Computed values

Q: What does vdW-DF-cx give for tetragonal SrMg₂SnGe (I4mm) (1 + 1 superlattice)?
A: The density of states within about 0.4 eV of the Fermi level is 0.353 states/eV per atom.

Q: What does GGA-PBEsol give for monoclinic YSeF (C2/m)?
A: The formation energy is -2.84 eV per atom.

Q: What does HISS give for orthorhombic Mn₂Cu₅Ni₅ (Pmm2) (1 + 1 superlattice) (remark: not the ground state)?
A: The magnetic moment is 1.08 μB per atom.

Q: What does r2SCAN-L give for tetragonal Cr₄Ga (I4/m)?
A: The formation energy is 0.04 eV per atom.

Task: estimate the r2SCAN-L result for orthorhombic LaPdGa₂ (Cmcm).
Answer: density of states within about 0.4 eV of the Fermi level 0.646 states/eV per atom

Q: What does r²SCAN give for hexagonal BaHOBr (P6₃mc)?
A: The formation energy is -2.26 eV per atom.

Task: estimate the DFT-LDA result for Zr4CuZnGa2 (R-3m) (remark: doubtful: it includes the strain energy of another functional's geometry).
Answer: formation energy -0.37 eV per atom

Task: estimate the DFT-LDA result for monoclinic Ir₃SiGe (P2/m) (1 + 1 superlattice) (remark: doubtful: it includes the strain energy of another functional's geometry).
Answer: formation energy -0.38 eV per atom

Task: estimate the GGA-PBEsol result for Cd2ZnHgS4 (Pm) (1 + 1 superlattice).
Answer: electron effective mass 0.08 electron masses

Q: What does SevenNet-l3i5 (machine-learned potential) give for monoclinic SrIrRhB₂ (P2/c) (2 + 2 superlattice)?
A: The formation energy is -0.60 eV per atom.

Task: estimate the r²SCAN result for SrCaMo2O8 (I-4) (1 + 1 superlattice) (remark: doubtful).
Answer: hole mass (harmonic mean over directions) 2.340 m_e

Q: What does HSE give for orthorhombic CuAgSc₂S₄ (P222₁) (2 + 2 superlattice)?
A: The median energy of the optical transitions is 6.149 eV.

Task: estimate the r²SCAN result for orthorhombic Pb₃SnSe₂S₂ (Pmm2) (2 + 2 superlattice).
Answer: calculated band gap 0.20 eV

Q: What does MACE-MPA-0 (machine-learned potential) give for cubic CrFeGe₂ (Fm3̄m)?
A: The formation energy is 0.16 eV per atom.

Q: What does HSE give for hexagonal Pt₂B (P6₃/mmc)?
A: The calculated band gap is 0.00 eV.

Task: estimate the TM result for monoclinic NbP₂ (C2/m).
Answer: formation energy -0.77 eV per atom

Task: estimate the r2SCAN+rVV10 result for A15 Nb₃Rh.
Answer: formation energy -0.31 eV per atom

Q: What does GGA-PBEsol give for orthorhombic Co₂Zn₂SnGe (Amm2) (1 + 1 superlattice)?
A: The density of states within about 0.4 eV of the Fermi level is 0.620 states/eV per atom.

Q: What does HSE12s give for orthorhombic IrCo₃ (Imm2)?
A: The magnetic moment is 1.89 μB per atom.

Task: estimate the rev-vdW-DF2 result for trigonal PtSeS (P3m1).
Answer: calculated band gap 0.00 eV

Q: What does PET-OMat-S (machine-learned potential) give for tetragonal MoCo₃Pt₄ (I4/mmm)?
A: The formation energy is -0.14 eV per atom.

Task: estimate the PET-OMAD-S (machine-learned potential) result for tetragonal Hf₂Zr₂C (P4mm) (2 + 2 superlattice).
Answer: volume 18.7 Å³ per atom

Q: What does BEEF-vdW give for tetragonal NbAl (P4/mmm)?
A: The formation energy is -0.30 eV per atom.

Task: estimate the r²SCAN result for A15 W₃Si (Pm3̄n).
Answer: formation energy -0.05 eV per atom

Task: estimate the GGA-PBEsol result for tetragonal VCrPt₂ (P4/mmm) (4 + 4 superlattice).
Answer: calculated band gap 0.00 eV

Q: What does r²SCAN give for Ir4CoPtNi2 (P-4m2) (1 + 1 superlattice)?
A: The formation energy is 0.06 eV per atom.

Task: estimate the GGA-PBEsol result for rhombohedral Ta₂GaC (R3m).
Answer: volume 14.0 Å³ per atom

Task: estimate the GGA-PBEsol result for rhombohedral CsGdSe₂ (R3̄m).
Answer: volume 31.9 Å³ per atom

Q: What does PBEsol+D3 give for trigonal GeGaBiSe (P3m1) (remark: doubtful: it includes the strain energy of another functional's geometry)?
A: The formation energy is -0.15 eV per atom.

Task: estimate the PET-OMat-S (machine-learned potential) result for tetragonal LaZnAlGaGe (P4mm) (1 + 1 superlattice).
Answer: formation energy -0.45 eV per atom

Q: What does GGA-PBEsol give for tetragonal CuAgAlFeS₄ (I4̄) (1 + 1 superlattice) (remark: not the ground state)?
A: The volume is 19.0 Å³ per atom.

Experimentally, CuInTe2 (I-42d) has a volume of 29.33 Å³/atom (diffraction).
Task: estimate the PET-OMat-S (machine-learned potential) result for CuInTe2 (Pmn21).
Answer: volume 31.3 Å³ per atom